DFT results

Zn2Pb2MgS5 in R3m by PBEsol => volume 19.8 Å³/atom
C2HgN2 in I-42d, at 2 gigapascals by r2SCAN+D3(BJ) => change in volume -11.23 %
Rh2MgSrN2 in P4/mmm by PBEsol => density 6.073 g/cm³, mean distance to the nearest neighbour 2.084 Å, lattice constant a 5.030 Å, lattice constant c 3.736 Å, mean distance from the Sr site to its 4 nearest neighbours 2.515 Å
SnCd4S5 in I4/mmm by PBEsol => bulk modulus 77 GPa
Sc2P in P4/nmm by r2SCAN+rVV10 => density of states within about 0.2 eV of the Fermi level 0.710 states/eV per atom
Mg3BeSe4 in I-42m by GW (G0W0@r2SCAN) => calculated band gap 4.42 eV
GaRhRuHf in F-43m, +4.5% biaxial strain parallel to (001), zero out-of-plane strain by r2SCAN => calculated band gap 0.00 eV
Ga2Ag2S3Te in C2, +3% biaxial strain parallel to (001) by r2SCAN => energy relative to the unstrained cell 8.965 meV/atom, mean in-plane stress, positive in tension 2.059 GPa
YK2O6Br in Fm-3m by SCAN+rVV10 => mean electron mass 0.56 m_e
Rh2CoSb in I4/mmm by PBEsol => density of states within about 0.2 eV of the Fermi level 0.559 states/eV per atom, mean Fermi velocity 3.739 10⁵ m/s, spin polarisation near the Fermi level -25.06 %, largest spin moment on one atom 1.605 μB; vs expt.: ordered moment 2.24 μB (tetragonal D022 Heusler, single crystal, for Co, 10 K, single-crystal neutron diffraction)
WV2C2 in R3m by rVV10 (remark: doubtful: it includes the strain energy of another functional's geometry) => energy of formation -0.31 eV/atom
YLa3O in Pm-3m by mBEEF => volume 27.7 Å³/atom